BiThO₃(IO₃) in P2₁/c, No. 14 | r2SCAN+D4 | volume per atom: 15 Å^3/atom
ReAl in P4/nmm, No. 129 | r²SCAN | volume per atom: 14 Å^3/atom
NaNH2 in C2/c | r2SCAN+D3 | volume per atom: 10 Å^3/atom [lab value: NaNH2 (Fddd): volume 11.79 Å³/atom (diffraction)]
double half-Heusler Ti2FeNiSb2 in I-42d | r²SCAN | volume per atom: 17 Å^3/atom
potassium sulfate (K₂SO₄) in Fddd, No. 70 | r²SCAN | volume per atom: 17 Å^3/atom [lab value: K2SO4 (Pnma): volume 15.36 Å³/atom (200 K, diffraction)]
Li4MgP2 in Pmm2 | r²SCAN | volume per atom: 15 Å^3/atom
Li3BaCd2P3 in R3m | r2SCAN+rVV10 | volume per atom: 20 Å^3/atom
BeWN₂ in R3m, No. 160 | B3LYP | volume per atom: 9 Å^3/atom
NaAuSe in Pnma, No. 62 | r2SCAN+rVV10 | volume per atom: 25 Å^3/atom
silver zinc pyrophosphate (Ag₂ZnP₂O₇) in P4₂/mnm, No. 136 | r²SCAN | volume per atom: 13 Å^3/atom [lab value: volume 13.11 Å³/atom (diffraction)]
KBi2SbO6 in R3 | r²SCAN | volume per atom: 16 Å^3/atom
SrPtAl₂ in Cmcm, No. 63 | r²SCAN | volume per atom: 22 Å^3/atom
HfNCl in Pmmn | HSE06+D3 | volume per atom: 19 Å^3/atom
In₃PbBi in I4mm, No. 107 | r²SCAN | volume per atom: 34 Å^3/atom
NaCa2ScO4 in Cm | r2SCAN+rVV10 | volume per atom: 13 Å^3/atom
Cr₃As in Pm3̄n, No. 223 | r²SCAN | volume per atom: 13 Å^3/atom